DFT results

## NaGeON (Pca2_1)
r²SCAN results
computed band gap: 3.7 eV

## Hf3BN (R-3m)
r²SCAN results
cell volume per atom: 15 Å^3/atom

## Tl2Pt3Se4 (Immm)
r2SCAN+rVV10 results
mass density: 10.50 g/cm^3
energy above the lowest-energy combination of other phases: 71 meV/atom
E_coh per atom: 4.15 eV atom⁻¹

## LiMgMn2Te4 (I-42m)
GGA-PBE results
mass density: 4.32 g/cm^3
E_coh per atom: 2.99 eV atom⁻¹
D(EF): 0.36 per eV per atom

## VCl3 (R-3c)
r2SCAN+U+rVV10 results
mass density: 3.12 g/cm^3
measured: VCl3 (R-3): density = 2.87 g/cm³ (X-ray density)

## Th3Co (Cmcm)
GGA-PBEsol results
E_form: -0.2 eV atom⁻¹

## Re4Os2BeB2 (Pbcn)
r²SCAN results
computed band gap: 0.0 eV

## MnIF7 (P4/nmm)
r²SCAN results
maximum local magnetic moment: 4.30 μ_B
volume magnetization μ0M: 0.00 T
magnetic energy difference ΔE = E_other − EFM (lowest-energy other order): -18.2 meV per magnetic atom

## CsNa2Pb2F7 (I4/mmm)
r²SCAN results
cell volume per atom: 19 Å^3/atom

## BiHfO3Br (P4/nmm)
r2SCANh results
E_form: -2.4 eV atom⁻¹

## Pb2InBr5 (I4/mcm)
r2SCAN+rVV10 results
cell volume per atom: 31 Å^3/atom

## LiLa4AlSi4 (P4/m)
r2SCAN+rVV10 results
E_form: -0.7 eV atom⁻¹

## OsBeSi (Pnma)
r²SCAN results
mass density: 10.58 g/cm^3
E_coh per atom: 5.93 eV atom⁻¹

## KCuZnSe2 (I-4m2)
GGA-PBE results
cell volume per atom: 23 Å^3/atom

## MnFeO3 (Cc)
a study of an altermagnet's splitting in HSE06 (with r2SCAN+U's k-mesh correction) results
remark: from a coarse k-mesh
HSE06-calculated average altermagnetic (AM) splitting of opposite-spin bands: 0.059 eV

## NaOCN (P2_12_12_1)
GGA-PBE results
shear modulus G: 7 GPa
elastic modulus: 19 GPa

## MnB2 (R-3m)
r²SCAN results
mass density: 5.33 g/cm^3
energy above the lowest-energy combination of other phases: 80 meV/atom
E_coh per atom: 5.46 eV atom⁻¹
D(EF): 0.30 per eV per atom
measured: MnB2 (hexagonal, P6/mmm): density = 5.34 g/cm³ (theoretical density)

## Mn16O31 (Fmm2)
r2SCAN+U results
mass density: 5.09 g/cm^3
energy above the lowest-energy combination of other phases: 36 meV/atom

## RhPdAl2 (Fm-3m)
r²SCAN results
total magnetic moment per atom: 0.0 μB per atom

## Na3Cd2Cl7 (R-3m)
vdW-DF3-opt2 results
total magnetic moment per atom: 0.0 μB per atom

## Cu3TaS4 (P-43m)
HSE results
computed band gap: 1.5 eV
measured: band gap = 2.75 eV (powder, optical measurement)

## CaLaCuO4 (I4mm), no spin
r²SCAN results
mass density: 5.83 g/cm^3
E_coh per atom: 5.52 eV atom⁻¹
D(EF): 0.252 per eV per atom

## VO2 (Pbcn)
r²SCAN results
maximum local magnetic moment: 0.87 μ_B
volume magnetization μ0M: 0.40 T
magnitude of the spin polarization at the Fermi level: 100 %
magnetic energy difference ΔE = E_other − EFM (lowest-energy other order): 11 meV per magnetic atom

## SrZn2P2 (P-3m1)
LAK results
cell volume per atom: 21 Å^3/atom

## CsRbO (R3m)
r²SCAN results
cell volume per atom: 32 Å^3/atom

## Rb13Fe4O17 (P1)
r2SCAN+U results
remark: the magnetic order is undecided
maximum local magnetic moment: 2.35 μ_B
volume magnetization μ0M: 0.18 T
magnetic energy difference ΔE = E_other − EFM (lowest-energy other order): 0.0 meV per magnetic atom

## DyRh4In3 (I4/mmm)
r²SCAN results
E_form: -0.7 eV atom⁻¹

## LuZr4Tl3 (I4/mcm)
r²SCAN results
bulk elastic modulus: 94 GPa

## Cs2MnS2 (Ibam)
r²SCAN results
mass density: 3.88 g/cm^3
energy above the lowest-energy combination of other phases: -41 meV/atom
E_coh per atom: 3.44 eV atom⁻¹

## CdAs2 (I4_122), start: HSE06
GW (G₀W₀@HSE06) results
computed band gap: 1.0 eV
measured: band gap = 1.0 eV (approximate value, crystalline)

## GaCr2TaO8 (Cmmm)
r²SCAN results
maximum local magnetic moment: 1.83 μ_B
volume magnetization μ0M: 0.38 T
magnitude of the spin polarization at the Fermi level: 100 %
magnetic energy difference ΔE = E_other − EFM (lowest-energy other order): 20 meV per magnetic atom

## CuAu-ordered CuGaS2
AFQMC on cohesion (against r2SCAN+rVV10) results
AFQMC correction to E_coh: -0.15 eV atom⁻¹